orthorhombic CsF6KNaSc in Pmmm by DFT-PBE (remark: doubtful: the cell and its end members may not have kept one structure) => alloy formation enthalpy from the P4/mmm parent compounds K2NaScF6 and Cs2NaScF6 2.647 meV atom⁻¹
delta-GaSe in P63mc, two-dimensional structure, 1 ML by SCAN => ionization potential (IP) 6.1 eV; vs measured: GaSe (P-6m2): ionisation energy 5.4 eV (ultraviolet photoemission in ultrahigh vacuum)
In2Ga3AlAs6 in Cm, neutral In vacancy (site 2 of 2), 36-atom cell, from the pure elements by DFT (LDA) (remark: doubtful: it includes the strain energy of another functional's geometry) => ΔEf 2.9 eV
InBPSb in P3m1, (11-20) surface, 3.9 Å film by HSE06@PBE => calculated minimum direct band gap 1.510 eV
tetragonal AuHf2 in I4/mmm by PET-OMat-S (machine-learned potential) => average volume per atom 21 Å^3/atom; vs measured: volume 20.19 Å³/atom (diffraction)
Ge in P43212, neutral Ge vacancy (site 2 of 2), 24-atom cell by GFN1-xTB (tight binding) => calculated E_LUMO − E_HOMO 0.000 eV
BeCl2 in P-3m1 by PBEsol+D3(BJ) => average volume per atom 16 Å^3/atom; vs measured: BeCl2 (Ibam): volume 22.58 Å³/atom (diffraction)
In4Te2SeS in Pm, sheet, 2 layers by PET-OMat-S+D3(BJ) (machine-learned potential) => cleavage energy Ecl 0.3 J/m²
trigonal S2Se6WZr3 in P3m1, neutral Se vacancy (site 3 of 6), calculated in a cell of 36 atoms by rVV10 => mean radial displacement of the defect's first coordination shell (positive outward) 0.252 Å, largest atomic shift in the host crystal 0.560 Å
Cd5SeTe4 in R3m by SevenNet-0 (machine-learned potential) => second-order elastic constant C44 8.77 GPa
Cu2ZrP2 in P-3m1, (0001) surface, 18.3 Å film by DFT (LDA) => work function 4.9 eV
Ru3Rh in Cmcm, (001) surface, 8.6 Å film by PET-OMAD-S (machine-learned potential) => γ_surf 2.6 J/m²
trigonal ordered WNbSe1.5S0.5Te2 in P3m1 by optB88-vdW (remark: doubtful: it includes the strain energy of another functional's geometry) => alloy formation enthalpy from the P3m1 parent compounds WNbS2Te2 and WNbSe2Te2 6.350 meV atom⁻¹
Ti3VO8 in Cmmm, neutral O vacancy (site 2 of 3), 24-atom cell by DFT (r2SCAN) (remark: doubtful) => DOS near EF (about ±0.4 eV) 0.271 states/eV per atom
trigonal Pb3S2Se in P-3m1, (10-10) slab, 14.6 Å thick layer by DFT-PBE => ionization potential (IP) 4.7 eV
tetragonal N3TiZr2 in I4/mmm, (001) slab, 6.8 Å thick layer by r2SCAN+rVV10 => DOS near EF (about ±0.2 eV) 0.422 states/eV per atom
PtNiGe2 in P21/m, (010) surface, 5.4 Å film by DFT-PBEsol => γ_surf 1.5 J/m²
monoclinic Ge2N4Sn in P21/m, (010) slab, 8.1 Å thick layer by PBE0@PBE => calculated minimum direct band gap 1.823 eV
orthorhombic ordered Sn0.5Si0.25Ge0.25O2 in Immm by hybrid DFT (HSE06) => calculated VBM–CBM gap 3.4 eV
S4TaW, two-dimensional structure by DFT (r2SCAN) => DOS near EF (about ±0.4 eV) 0.364 states/eV per atom
orthorhombic HfO8Si2Sn in Imm2 by DFT-PBEsol (remark: doubtful: the cell and its end members may not have kept one structure) => alloy formation enthalpy from the I41md parent compounds SnSiO4 and HfSiO4 3.156 meV atom⁻¹
GaAl3O6 in R-3, (11-20) surface, 7.3 Å film by PBE0@PBE => calculated VBM–CBM gap 5.6 eV; vs measured: GaAl3O6 (alloy, R-3c): band gap 7.88 eV (film, XPS energy-loss onset)
Mo4S7Se in P3m1, neutral Mo vacancy (site 3 of 4), 48-atom cell by PBE+D3(BJ) (remark: doubtful: the moment doesn't fit the electron count, so bands are partly filled on this k-mesh) => net spin magnetisation per cell 0.755 μ_B, maximum spin magnetic moment on a single atom 0.079 μ_B
orthorhombic ordered Cd0.25Mg0.75Se0.5Te0.5 in Cmm2 by DFT-PBE => ρ 3.998 g/cc, nearest-neighbor distance averaged over all atoms 2.678 Å, cell length a 8.895 Å, unit-cell edge length b 8.908 Å, unit-cell edge length c 6.273 Å, mean interatomic distance between magnesium and its 4 nearest neighbouring atoms 2.708 Å